DFT results

Calculations on PbSi6CGe6 [Cm] (+0.5% biaxial strain in the (001) plane) with HSE06 yield a calculated band gap of 0.0 eV.
With PBEsol, we obtain for chalcopyrite InAgS<sub>2</sub> (biaxially strained by +0.75% in the (001) plane) an E<sub>strained</sub> − E<sub>unstrained</sub> of 0.382 meV/atom and an average in-plane stress (σ<sub>xx</sub> + σ<sub>yy</sub>)/2 (tensile > 0) of 0.339 GPa.
Calculations on GaCsTe<sub>2</sub> [Ama2, #40] (sheared by +2.25% between the [100] and [001] axes) with HSE06 yield an average distance from each atom to its closest neighbor of 2.946 angstrom, a shortest Ga–X distance (X in the first shell) of 2.624 angstrom and a maximum first-shell bond length around gallium of 2.646 angstrom.
With PBEsol, we obtain for Al<sub>2</sub>In<sub>2</sub>SeS<sub>3</sub> [C2/m, #12] (C2/m ordering, 60% unlike pairs) a volume per atom of 25 A^3/atom.
Calculations on Al<sub>2</sub>GaCo [Cmcm, #63] (biaxially strained by -1% in the (010) plane) with r2SCAN+rVV10 yield a calculated band gap of 0.0 eV.
Calculations on FePt4Pd [P4/mmm] (spins parallel) with r2SCAN yield a density of states within about 0.4 eV of the Fermi energy of 1.052 states/eV per atom, a spin polarization around the Fermi energy of -18.35 % and a maximum site-projected spin moment of 3.317 μB.
Calculations on RuY<sub>6</sub>O<sub>12</sub> [R-3, #148] with PBEsol yield a density of states within about 0.4 eV of the Fermi energy of 0.246 states/eV per atom, a spin polarization around the Fermi energy of 80.17 % and a maximum site-projected spin moment of 1.317 μB.
With HSEsol, we obtain for AlRbAsH [P6<sub>3</sub>mc, #186] (with the lattice vectors of RbAlPH) a CBM effective mass of 0.42 mₑ.
Calculations on CoNi [Pmma] (at 20 GPa) with LDA yield a density of states within about 0.2 eV of the Fermi energy of 1.069 states/eV per atom, a Fermi velocity averaged over the Fermi surface of 2.531 10⁵ m/s, a spin polarization around the Fermi energy of -71.00 % and a maximum site-projected spin moment of 1.549 μB. In the lab, CoNi (alloy, Fm-3m) at ambient pressure shows an ordered moment of 1.8 μB (for Co, neutron diffuse scattering).
Calculations on GaCu<sub>4</sub>Y<sub>5</sub> [P4/mmm, #123] (P = 2 GPa) with r2SCAN yield a volume per atom of 21 A^3/atom.
With r2SCAN+D3(BJ), we obtain for TaS<sub>2</sub> [R-3m, #166] (P = 2 GPa) a relative volume change of -3.923 %.
Calculations on Ni<sub>3</sub>Mn<sub>3</sub>Sc<sub>5</sub>Mg [Imm2, #44] with optPBE-vdW yield a net spin moment of 0.5 μB per atom.
Calculations on ordered ZrS<sub>1.5</sub>Se<sub>0.5</sub> [Pm, #6] with rev-vdW-DF2 yield a bulk modulus B<sub>0</sub> of 36 GPa.
With PBE0, we obtain for PbGe<sub>2</sub>Cl<sub>6</sub> [C2/m, #12] (-3% [100] uniaxial strain) a calculated band gap of 4.5 eV.
Calculations on Bi<sub>2</sub>Sn<sub>3</sub>Se<sub>6</sub> [P-31m, #162] with HSE06 (remark: doubtful: it includes the strain energy of another functional's geometry) yield an E<sub>form</sub> of -0.3 eV per atom.
With r2SCAN+rVV10, we obtain for TiW4Se10 [P-3m1] a calculated band gap of 0.0 eV.
Calculations on 87R-SiC (biaxially strained by +1.6% in the (0001) plane) with r2SCAN+D4 yield an E<sub>strained</sub> − E<sub>unstrained</sub> of 9.971 meV/atom and an average in-plane stress (σ<sub>xx</sub> + σ<sub>yy</sub>)/2 (tensile > 0) of 9.420 GPa.
Calculations on Ni<sub>2</sub>CoFe [Pmm2, #25] with EAM (force field) (remark: without LO-TO splitting) yield a highest Γ-point phonon frequency of 310 cm-1.
With r2SCAN, we obtain for Bi<sub>2</sub>SnBa<sub>2</sub> [Ibam, #72] an E<sub>form</sub> of -0.8 eV per atom.
With MACE-MPA-0 (machine-learned potential), we obtain for Co5Al4 [I4/mmm] a volume per atom of 12 A^3/atom.
With PBEsol, we obtain for ordered In<sub>0.75</sub>Ga<sub>0.25</sub>Sb [I-42m, #121] (+2% [110] uniaxial strain) an E<sub>strained</sub> − E<sub>unstrained</sub> of 2.322 meV/atom and a uniaxial stress (+ tensile, − compressive) of 1.143 GPa.
With r2SCAN, we obtain for SnIn<sub>3</sub>Sc<sub>3</sub>Se<sub>8</sub> [R-3m, #166] (P = 4 GPa) a relative volume change of -9.058 %.
Calculations on chalcopyrite CdGeAs2 [I-42d] (-0.75% biaxial strain in the (110) plane) with PBEsol yield a volume per atom of 25 A^3/atom.
Calculations on ZrIn<sub>2</sub>Cl<sub>6</sub> [P-31m, #162] (P = 1.5 GPa) with vdW-DF-cx yield a calculated direct gap E<sub>g</sub>,dir of 1.794 eV.
With HSE06, we obtain for Ni<sub>5</sub>Zn [Cmmm, #65] (-3% [100] uniaxial strain) (remark: doubtful: the cells may be in different spin or electronic states, so their differences needn't come from the stated change) a density of states within about 0.2 eV of the Fermi energy of 0.313 states/eV per atom, a spin polarization around the Fermi energy of -39.25 % and a maximum site-projected spin moment of 0.850 μB.
Calculations on RbCrS2O8 [P-3] with r2SCAN yield a volume per atom of 14 A^3/atom.
With BEEF-vdW, we obtain for Zn<sub>6</sub>NiIrBa<sub>2</sub> [R-3m, #166] (remark: doubtful: it includes the strain energy of another functional's geometry) an E<sub>form</sub> of -0.3 eV per atom.
Calculations on Ag<sub>7</sub>Pt<sub>3</sub> [Amm2, #38] with MACE-MPA-0 (machine-learned potential) yield an E<sub>form</sub> of 0.0 eV per atom.
Calculations on Ti<sub>2</sub>ZrSi<sub>3</sub> [I4/mmm, #139] with r2SCAN yield a density of states within about 0.4 eV of the Fermi energy of 0.628 states/eV per atom.
With PET-MAD-S 1.6+D3(BJ) (machine-learned potential), we obtain for Sc2H2IBr3 [P3m1] an E<sub>form</sub> of -1.6 eV per atom.
With PBEsol, we obtain for GdAg2In [Fm-3m] a density of states within about 0.2 eV of the Fermi energy of 0.409 states/eV per atom, a Fermi velocity averaged over the Fermi surface of 6.367 10⁵ m/s, a spin polarization around the Fermi energy of -24.74 % and a maximum site-projected spin moment of 7.019 μB.
Calculations on Ni7Pd2 [P-31m] with EAM (force field) yield a volume per atom of 12 A^3/atom.